Calculated properties

We ran SevenNet-0 (machine-learned potential) on ordered Hf0.5Zr0.5Zn (Cmm2, #35) and found that its volume per atom is 18.8 A^3/atom. We ran MEAM (force field) on Si3C (Pmn21) and found that its volume per atom is 15.1 A^3/atom. When Cs2Pb2Sn2O7 (P-3, #147) is calculated with DFT-PBEsol, the volume per atom is 22.7 A^3/atom. When ordered CdSe0.25Te0.75 (Cm, #8) is calculated with Stillinger-Weber (force field), the volume per atom is 32.3 A^3/atom. When InGaAlN3 (Cm, #8) is calculated with SevenNet-0 (machine-learned potential), the volume per atom is 12.8 A^3/atom. When zinc silicon nitride (R-3m, #166) is calculated with PET-OMat-S (machine-learned potential), the volume per atom is 8.8 A^3/atom. When Sn7GeSi4C4 (Cm, #8) is calculated with PET-OMat-S (machine-learned potential), the volume per atom is 19.0 A^3/atom. When zincblende aluminum nitride is calculated with DFT (LDA), the volume per atom is 10.2 A^3/atom. As measured, AlN (P63mc) has a volume of 10.43 Å³/atom (diffraction).